Measurements on CaLiN (Pnma) find a formation enthalpy of -217 kJ/mol (powder, high-temperature oxide melt drop solution calorimetry).
Q: What does r2SCAN give for CaLiN (Pnma, No. 62)?
A: The heat of formation is -0.78 eV atom⁻¹.

Q: What does r2SCAN give for HfTiNbSnB5 (Cmcm)?
A: The heat of formation is -0.81 eV atom⁻¹.

Task: estimate the r2SCAN, against HSE06's band edges result for the point defect Na(Zn) in AgInS4Zn2 (Pmn21, No. 31).
Answer: EA − EV 0.16 eV and deepest defect level measured from the nearest band edge 0.16 eV

Task: estimate the r2SCAN result for the RuSi2Y (061) surface (Cmcm, No. 63).
Answer: WF 4.11 eV

Task: estimate the r2SCAN+rVV10 result for the CdMg2Se2Te (100) surface (Cmc21, No. 36).
Answer: specific surface energy 0.44 J/m2

Q: What does HSE06 give for half-Heusler NiSiZr?
A: The calculated E_gap is 0.99 eV.

Task: estimate the r2SCAN result for Ta2W3Zn (P4/nmm).
Answer: heat of formation 0.02 eV atom⁻¹

Q: What does r2SCAN give for the (110) surface of HfMoO5 (C2/c)?
A: The specific surface energy is 0.55 J/m2.